## O<sub>4</sub>PtRu (Cmmm), under 2 GPa
DFT (PBEsol) results
remark: without LO-TO splitting
top zone-centre optical mode: 735 1/cm

## HfMo<sub>4</sub>Sc (F-43m)
DFT (PBEsol) results
remark: without LO-TO splitting
top zone-centre optical mode: 333 1/cm

## In<sub>2</sub>O<sub>3</sub> (Pbcn), (010) plane strained biaxially by +1.5%
DFT (PBEsol) results
remark: without LO-TO splitting
top zone-centre optical mode: 580 1/cm
measured: In2O3 (Ia-3): highest zone-centre phonon 636 cm⁻¹ (at 10 K, by Raman spectroscopy, on a single crystal)

## AlNbPt2 (P4/mmm)
r2SCAN meta-GGA results
remark: without LO-TO splitting
top zone-centre optical mode: 328 1/cm